{"compound": "CuZnAuSnS4", "space_group": "I-4", "system": "(103) surface", "method": "r2SCAN+rVV10", "surface energy [J/m2]": 0.6}
{"compound": "In2O3", "space_group": "Pnma, orthorhombic", "lab value": "In2O3 (Ia-3): band gap 2.6 eV, optical gap 3.7 eV (roughly, the onset of strong absorption, above a weak onset, at an unstated temperature)", "method": "HSE06", "calculated least direct gap [eV]": 1.84, "calculated band gap with spin-orbit coupling [eV]": 1.71}
{"compound": "β′-LiNiPO4", "lab value": "LiNiPO4 (Pnma): volume 9.81 Å³/atom (diffraction)", "method": "r2SCAN+U", "volume [Å³/atom]": 10}
{"compound": "ScZr2Si2", "space_group": "P4/mbm, tetragonal", "system": "(210) slab", "method": "r²SCAN", "work function [eV]": 3.2}
{"compound": "MoFe2B4", "space_group": "Immm, orthorhombic", "system": "(015) slab", "method": "r²SCAN", "surface energy [J/m2]": 2.3}
{"compound": "cinnabar (HgS)", "space_group": "P3221, trigonal", "system": "(10-12) slab", "method": "r2SCAN+rVV10", "surface energy [J/m2]": 0.4}
{"compound": "ordered ZnSe0.8S0.2", "space_group": "R3m, rhombohedral", "method": "HSE06", "volume [Å³/atom]": 23}
{"compound": "MgAlSiN3", "space_group": "Cc", "system": "neutral N vacancy", "method": "r²SCAN", "change of the net moment by a vacancy [μB]": 1}
{"compound": "Bi2Mg4O9", "space_group": "P1, triclinic", "system": "no spin", "method": "r²SCAN", "density [g/cm³]": 6.33, "cohesive energy [eV/atom]": 4.48}
{"compound": "alacranite (As8S9)", "space_group": "P2/c", "system": "gap: G0W0, wavelength: 589, thickness: 500", "method": "r2SCAN+rVV10", "calculated Kane energy of the transition across the least direct gap [eV]": 0.00}
{"compound": "ZnInAsTe", "space_group": "Pmn21, orthorhombic", "system": "elements: metals", "method": "r2SCAN+rVV10", "energy of the cheapest swap of two unlike atoms [eV]": 0.34}
{"compound": "pyrite-type PtSb2", "space_group": "Pa-3, cubic", "method": "r2SCAN+rVV10", "shear modulus [GPa]": 71, "Young's modulus [GPa]": 180}